When Au replacing Mg (Au(Mg)) (site 4 of 5) in tetragonal Mg-In-Ga compound Mg12In3Ga (space group P4/mmm) (substitution level 1/48) is calculated with DFT (r2SCAN), the cell parameter a is 4.388 Å, the unit cell dimension c is 17.88 Å, the mean dopant–neighbour distance over the 12 closest atoms is 3.065 Å and the volume change per atom is -0.775 %. When triclinic Ge5 Si1 (space group P-1) is calculated with DFT (r2SCAN), the cell parameter a is 3.980 Å, the unit-cell parameter b is 6.899 Å and the unit cell dimension c is 10.52 Å. We ran DFT (r2SCAN) on Zr replacing Hf (Zr(Hf)) in tetragonal cobalt hafnium silicide (Co2HfSi2) (space group I4/mmm) (substitution level 1/5) and found that its cell parameter a is 3.703 Å, its unit cell dimension c is 9.562 Å, its mean dopant–neighbour distance over the 16 closest atoms is 2.948 Å and its volume change per atom is 0.326 %. We ran DFT (r2SCAN) on orthorhombic dibarium silicate (space group Pnma) and found that its cell parameter a is 7.519 Å, its unit-cell parameter b is 5.804 Å, its unit cell dimension c is 10.25 Å, its density is 5.444 g/cm³, its mean nearest-neighbour distance is 1.929 Å and its mean shortest distance from Ba to any other atom is 2.658 Å. In the lab, it shows a = 7.507, b = 5.811, c = 10.22 Å (powder XRD, on the paper's own axes) and a density of 5.4 g/cm³. We ran DFT (r2SCAN) on cubic antiperovskite Ca3SnO and found that its cell parameter a is 4.827 Å, its density is 3.764 g/cm³, its mean nearest-neighbour distance is 2.614 Å and its average bond length from Sn to its 12 closest atoms is 3.413 Å. In experiments on it, a = 4.834 Å (antiperovskite). When Te replacing S (Te(S)) (next to 1 Ag, 2 Cr and 1 Ti) in orthorhombic silver chromium titanium sulfide (AgCrTiS4) (space group I212121) (substitution level 1/16) is calculated with DFT (PBEsol), the cell parameter a is 7.121 Å, the unit-cell parameter b is 7.310 Å, the unit cell dimension c is 10.11 Å, the mean dopant–neighbour distance over the 4 closest atoms is 2.687 Å and the volume change per atom is 2.109 %. When Al replacing Ga (Al(Ga)) (next to 8 Ta) in hexagonal Ta-Ga compound Ta6Ga5 (space group P63/mmc) (substitution level 1/20) is calculated with DFT (r2SCAN), the cell parameter a is 8.886 Å, the unit cell dimension c is 5.449 Å, the mean dopant–neighbour distance over the 8 closest atoms is 2.782 Å and the volume change per atom is 0.112 %. When trigonal In1 Si1 Te3 (space group P-31m) is calculated with r2SCAN+D3(BJ), the cell parameter a is 7.082 Å and the unit cell dimension c is 7.188 Å. When Fe replacing Co (Fe(Co)) (next to 10 Co and 2 Cu) in orthorhombic Co-Cu compound Co5Cu (space group Pmn21) (x_Fe = 10%) is calculated with DFT (PBEsol), the cell parameter a is 2.472 Å, the unit-cell parameter b is 12.06 Å, the unit cell dimension c is 4.268 Å, the mean dopant–neighbour distance over the 12 closest atoms is 2.475 Å and the volume change per atom is 0.621 %. We ran DFT (r2SCAN) on tetragonal Pd-Ni-Sn compound Pd12NiSn3 (space group P4/mmm) and found that its cell parameter a is 3.994 Å and its unit cell dimension c is 15.54 Å. We ran r2SCAN+D3(BJ) on NbSnS2Se2 (space group P-3m1) and found that its cell parameter a is 3.582 Å and its unit cell dimension c is 12.10 Å. We ran DFT (r2SCAN) on Pt substituting for Ni in Rh3Ni (space group Pm-3m) (1 in 8) and found that its cell parameter a is 3.759 Å, its mean dopant–neighbour distance over the 12 closest atoms is 2.692 Å and its volume change per atom is 1.128 %. When Sc substituting for Ti in D019 Ti3In (space group P63/mmc) (1 in 18) is calculated with DFT (r2SCAN), the cell parameter a is 5.926 Å, the unit cell dimension c is 4.794 Å, the mean dopant–neighbour distance over the 12 closest atoms is 2.992 Å and the volume change per atom is 1.435 %. We ran DFT (PBEsol) on Al replacing Co (Al(Co)) in trigonal iron cobalt fluoride (FeCo2F6) (space group P-31m) (substitution level 1/6) and found that its cell parameter a is 4.956 Å, its unit cell dimension c is 4.755 Å, its mean dopant–neighbour distance over the 6 closest atoms is 1.830 Å and its volume change per atom is 1.002 %. We ran DFT (r2SCAN) on Ba replacing Ca (Ba(Ca)) in orthorhombic calcium nickel indium antimonide (Ca2Ni4InSb3) (space group C222) (substitution level 1/6) and found that its cell parameter a is 6.203 Å, its unit-cell parameter b is 6.210 Å, its unit cell dimension c is 10.31 Å, its mean dopant–neighbour distance over the 16 closest atoms is 3.409 Å and its volume change per atom is 2.064 %. When WCrB (space group Immm) is calculated with DFT (r2SCAN), the cell parameter a is 3.053 Å, the unit-cell parameter b is 4.644 Å and the unit cell dimension c is 9.132 Å. When Li replacing Nb (Li(Nb)) (5-fold site) in γ-Nb4N3 (space group I4/mmm) (substitution level 1/20) is calculated with DFT (r2SCAN), the cell parameter a is 4.383 Å, the unit cell dimension c is 8.604 Å, the mean dopant–neighbour distance over the 5 closest atoms is 2.167 Å and the volume change per atom is -0.695 %. We ran DFT (r2SCAN) on Si substituting for Nb in rock-salt NbC (space group Fm-3m) (1 in 16) and found that its cell parameter a is 4.463 Å, its mean dopant–neighbour distance over the 6 closest atoms is 2.108 Å and its volume change per atom is -1.168 %. When Zn replacing Co (Zn(Co)) (site 1 of 7) in trigonal Co-Pd-Ni compound Co7Pd4Ni3 (space group P3m1) (x_Zn = 14.3%) is calculated with DFT (r2SCAN), the cell parameter a is 2.602 Å, the unit cell dimension c is 29.36 Å, the mean dopant–neighbour distance over the 12 closest atoms is 2.602 Å and the volume change per atom is 1.806 %. When As replacing C (As(C)) in monoclinic disilver carbonate (space group P21/m) (x_As = 25%) is calculated with DFT (r2SCAN), the cell parameter a is 3.155 Å, the unit-cell parameter b is 10.13 Å, the unit cell dimension c is 4.918 Å, the mean dopant–neighbour distance over the 3 closest atoms is 1.680 Å and the volume change per atom is 4.655 %. We ran DFT (r2SCAN) on monoclinic C3 Hf3 N1 Zr1 (space group Cm) and found that its cell parameter a is 5.676 Å, its unit-cell parameter b is 3.277 Å and its unit cell dimension c is 21.47 Å. We ran DFT (r2SCAN) on rhombohedral cesium rubidium gold chloride (CsRbAuCl) (space group R3m) and found that its cell parameter a is 4.881 Å and its unit cell dimension c is 24.51 Å. We ran DFT (r2SCAN) on rhombohedral caesium tribromide (space group R-3m) and found that its cell parameter a is 6.513 Å and its unit cell dimension c is 12.47 Å. We ran hybrid DFT (HSE06) on Br replacing Cl (Br(Cl)) in orthorhombic Cl1 H2 Li1 O1 (space group Pmma) (substitution level 1/8) and found that its cell parameter a is 5.909 Å, its unit-cell parameter b is 3.890 Å, its unit cell dimension c is 5.051 Å, its mean dopant–neighbour distance over the 2 closest atoms is 2.284 Å and its volume change per atom is 1.911 %.